Task: estimate the PET-OMat-S (machine-learned potential) result for CoIrAg14 [Cmmm].
Answer: atomic volume 17 Å³/atom

Q: What does r²SCAN+rVV10 give for hexagonal La$_5$ZnPb$_3$ [P6$_3$/mcm]?
A: The atomic volume is 32 Å³/atom.

Q: What does PBEsol give for Ta2SnO6 [C2/c] (+1% uniaxial strain along [010])?
A: The atomic volume is 13 Å³/atom.
Experimentally, unstrained Ta2SnO6 (Cc) has a volume of 12.85 Å³/atom (diffraction).

Task: estimate the MACE-MPA-0+D3(BJ) (machine-learned potential) result for triclinic C$_4$H$_{20}$Cl$_6$Ir$_2$O$_6$ [P$\bar{1}$].
Answer: atomic volume 11 Å³/atom

Q: What does HSE06 give for rhombohedral WAl$_5$ [R32] (+1% (10$\bar{1}$0) biaxial strain)?
A: The atomic volume is 15 Å³/atom.

Q: What does PBEsol give for orthorhombic Sc$_4$Sn$_3$Ge [Pmm2]?
A: The atomic volume is 22 Å³/atom.

Task: estimate the HSE06 result for Cs2K2ZrSe4 [C222].
Answer: atomic volume 51 Å³/atom

Task: estimate the r2SCAN result for Au3Al [Immm].
Answer: atomic volume 17 Å³/atom

Q: What does SevenNet-l3i5 (machine-learned potential) give for AlNbO4 [P21212] (+1% biaxial strain in the (100) plane)?
A: The atomic volume is 11 Å³/atom.

Q: What does r2SCAN give for orthorhombic PdAgCuS$_4$ [Imma] (P = 1.5 GPa)?
A: The atomic volume is 18 Å³/atom.

Task: estimate the r2SCAN result for trigonal Sr$_3$HfMn$_2$O$_9$ [P$\bar{3}$m1].
Answer: atomic volume 12 Å³/atom

Task: estimate the r2SCAN result for trigonal BaFeRhO$_6$ [P312] (remark: doubtful).
Answer: atomic volume 14 Å³/atom

Q: What does HSE06 give for NiAs-type aluminum arsenide (+1% (0001) biaxial strain)?
A: The atomic volume is 18 Å³/atom.
Experimentally, unstrained AlAs (F-43m) has a volume of 22.67 Å³/atom (diffraction).

Q: What does r2SCAN give for MnP-type molybdenum monoarsenide (+2% (001) biaxial strain)?
A: The atomic volume is 17 Å³/atom.

Task: estimate the PBEsol result for LaIrIn2 [Cmcm].
Answer: atomic volume 24 Å³/atom

Task: estimate the PBEsol result for trigonal Co$_2$Mg$_3$ [P$\bar{3}$m1].
Answer: atomic volume 17 Å³/atom

Task: estimate the r2SCAN result for rhombohedral Ag$_3$AsS$_3$Te [R3m].
Answer: atomic volume 34 Å³/atom

Q: What does r²SCAN0 give for cubic BaSrAgBi [F$\bar{4}$3m] (+2% (111) biaxial strain)?
A: The atomic volume is 36 Å³/atom.

Q: What does PET-OMAD-S (machine-learned potential) give for SnSe3 [P4/nmm] (remark: doubtful: it relaxed to a cell whose proportions differ from the given one's by over 8%)?
A: The atomic volume is 24 Å³/atom.

Task: estimate the HISS result for CV2 [P-3m1] (+2.4% uniaxial strain along [0001]).
Answer: atomic volume 10 Å³/atom
Experiment gives unstrained CV2 (Pbcn) a volume of 10.99 Å³/atom (diffraction).

Q: What does HSE12s give for orthorhombic Rh$_5$Cu$_2$ [Immm] (ε_[001] = +2.4%, uniaxial)?
A: The atomic volume is 13 Å³/atom.

Q: What does MACE-MPA-0 (machine-learned potential) give for orthorhombic Pb$_3$SnHg$_2$Te$_6$ [Cmmm]?
A: The atomic volume is 33 Å³/atom.

Task: estimate the r2SCAN result for Zr2CoSi2 [Immm].
Answer: atomic volume 16 Å³/atom

Q: What does Stillinger-Weber (force field) give for Zn3S2Se [P-4m2]?
A: The atomic volume is 21 Å³/atom.